Simulation summary

Al2Ni9Cr (space group P4/mmm)
functional: r2SCAN
bulk modulus: 201 GPa

NiCa3 (space group Cmcm)
functional: r2SCAN+rVV10
interband ε2 (0.5 eV): 77
interband ε2 (0.75 eV): 51
interband ε2 (1 eV): 28
interband ε2 (1.25 eV): 18
interband ε2 (1.5 eV): 15
interband ε2 (2 eV): 11

In6RhBa (space group P4/mmm)
functional: r2SCAN
states at the Fermi level per eV per atom of its element (Ba 5d): 0.44
states at the Fermi level per eV per atom of its element (Rh 4d): 0.38
states at the Fermi level per eV per atom of its element (In 5s): 0.040
states at the Fermi level per eV per atom of its element (In 5p): 0.30

PdF4 (space group P212121)
functional: r2SCAN
calculated band gap: 1.1 eV

HfGa2 (space group Cmmm)
functional: r2SCAN
nearest neighbours (Ga–Ga): 2.69 Å
nearest neighbours (Hf–Ga): 2.75 Å

ZrTi2O6 (space group P1)
functional: r2SCAN shifted to the HSE06 gap
refractive index at 589 nm (along b): 2.26
refractive index at 589 nm (at 6° from c): 2.39
refractive index at 589 nm (nearly perpendicular to the bc plane): 2.42

CeSe4Cl6 (space group P-1)
functional: r2SCAN+rVV10
volume: 29 Å³/atom

In3Pd4CaBa2 (space group P-4m2)
functional: r2SCAN
plasma frequency: 3.67 eV
rms Fermi velocity: 4.63 ×10⁵ m/s
resistivity times mean free path: 18.1 ×10⁻¹⁶ Ω m²
lowest plasma frequency: 3.33 eV
highest plasma frequency: 3.83 eV
resistivity times mean free path along best axis: 16.7 ×10⁻¹⁶ Ω m²

CrZn2Tl2Se4 (space group C2/m)
functional: r2SCAN+rVV10
net magnetic moment: 0.0 μB/atom

K3FeIn2O6 (space group C2/m)
functional: r2SCAN+U
electron density of states mass: 1.5 m_e
effective density of conduction states at 300 K: 4.7e+19 per cm³
distance to the next conduction band of its spin: 0.18 eV
hole mass: 5.7 m_e
hole density of states mass: 7.0 m_e
effective density of valence states at 300 K: 4.6e+20 per cm³

Cu2Bi2YO4S2 (space group I4/mmm)
functional: r2SCAN+rVV10
volume: 16 Å³/atom

La6NiZn5 (space group Immm)
functional: r2SCAN
nearest neighbours (La–Ni): 3.07 Å
nearest neighbours (La–Zn): 3.16 Å

Al7Au3Tm (space group R-3c)
functional: r2SCAN
volume: 18 Å³/atom
measured: volume 17.56 Å³/atom (diffraction)

Al2Au2La (space group P4/nmm)
functional: r2SCAN
electrons per atom (filled shells, La 5d): 2.2
band centre from the Fermi level (filled shells, La 5d): -2.27 eV
electrons per atom (filled shells, La 4f): 0.1
band centre from the Fermi level (filled shells, La 4f): -1.96 eV
electrons per atom (filled shells, Au 5d): 9.5
band centre from the Fermi level (filled shells, Au 5d): -5.36 eV

Rh4Sr3As4 (space group I-43m)
functional: r2SCAN
unscreened plasma energy of free electrons: 2.48 eV
lowest plasmon: 11.67 eV
plasmonic quality −ε1/ε2 at 633 nm: 0.09
sunlight absorbed by an opaque piece: 50 %
daylight through a 10 nm film: 36 %
mean interband ε2 from 800 to 2500 nm: 24

Y6AsP3S2 (space group C2/m)
functional: r2SCAN
band centre from the Fermi level (filled shells, P 3p): -3.23 eV
electrons per atom (filled shells, S 3p): 4.7
band centre from the Fermi level (filled shells, S 3p): -5.00 eV

Ca2NiIr3Ga4 (space group P-4m2)
functional: r2SCAN
calculated band gap: 0.0 eV

GaNi8 (space group I4/mmm)
functional: r2SCAN
width of hyperbolic range: 0.00 eV
mean interband ε2 from 800 to 2500 nm: 41

SnLa3Na3S8 (space group R-3m), Sn-119 Moessbauer spectrometry
functional: r2SCAN+rVV10
isomer shift against CaSnO3 or SnO2 (Sn): 1.07 mm/s
quadrupole splitting (Sn): 0.10 mm/s
field gradient Vzz (Sn): -1.21 ×10²¹ V/m²
field gradient's asymmetry (Sn): 0.00

La2Hf2O5S2 (space group I4/mmm)
functional: r2SCAN
electron density of states mass: 1.2 m_e
effective density of conduction states at 300 K: 3.5e+19 per cm³
distance to the next conduction band: 0.67 eV
hole mass: 0.79 m_e
hole density of states mass: 2.8 m_e
effective density of valence states at 300 K: 1.2e+20 per cm³

PtIrCaGe2 (space group I-4m2)
functional: r2SCAN
mean Bader charge (Ca): 1.43 e
mean Bader charge (Ir): -0.78 e
mean Bader charge (Pt): -0.85 e
mean Bader charge (Ge): 0.10 e

Cu2O (space group I41/amd)
functional: r2SCAN shifted to the HSE06 gap
calculated onset above band gap: 0.12 eV
onset of direct absorption at 10 per μm: 1.69 eV
direct absorption at 589 nm: 37 per μm
efficiency of an ideal solar cell 0.5 μm thick by direct absorption: 28.5 %

AgCaPO4 (space group Cmcm)
functional: r2SCAN + spin-orbit coupling
valence spin splitting: 0.00 meV
valence spin splitting coefficient α: 0.00 eV Å
conduction spin splitting: 0.00 meV
conduction spin splitting coefficient α: 0.00 eV Å

Pd3CoSc4 (space group P4/mmm)
functional: r2SCAN + spin-orbit coupling
orbital moments (spins along c, Co): 0.045 μB
orbital moments (spins along a, Co): 0.049 μB

Co2ZnCl6 (space group C2/c)
functional: r2SCAN+U+rVV10
electron density of states mass: 26 m_e
effective density of conduction states at 300 K: 3.3e+21 per cm³
distance to the next conduction band of its spin: 0.00 eV
hole mass: 5.4 m_e
hole density of states mass: 6.6 m_e
effective density of valence states at 300 K: 4.3e+20 per cm³

In3PtRhY3Ge (space group P-6)
functional: r2SCAN
remark: metallic, and in good metals electrons carry most of the heat
bulk over shear modulus: 2.02
longitudinal sound speed: 4.45 km/s
transverse sound speed: 2.43 km/s
mean sound speed: 2.71 km/s
Debye temperature: 289 K
minimum lattice thermal conductivity: 0.66 W/(m K)

MnKO2 (space group P21/m)
functional: r2SCAN+U
mean Bader basin volume (K): 19.1 Å³
mean Bader basin volume (Mn): 9.8 Å³
mean Bader basin volume (O): 15.1 Å³

AgHfGe2 (space group P4/nmm)
functional: r2SCAN
shear modulus: 61.2 GPa
Young's modulus: 157 GPa
Poisson ratio: 0.28
density: 10.1 g/cm³
hydrostatic bulk modulus: 118 GPa
universal anisotropy index: 0.45

Co9Y2La (space group R-3m)
functional: r2SCAN
volume: 15 Å³/atom

Sc2TiRu2 (space group Cmmm)
functional: r2SCAN
remark: elastically unstable
elastic constant (C44): -58.0 GPa
elastic constant (C55): 35.2 GPa
elastic constant (C66): 34.7 GPa

NiTl3K3F8 (space group R-3m)
functional: HSE06
calculated band gap: 4.4 eV

SrGe2P2 (space group R-3m)
functional: r2SCAN+rVV10
elastic constant (C11): 135 GPa
elastic constant (C12): 28.9 GPa
elastic constant (C13): 29.0 GPa
elastic constant (C33): 85.1 GPa
elastic constant (C44): 58.3 GPa
elastic constant (C14): -23.8 GPa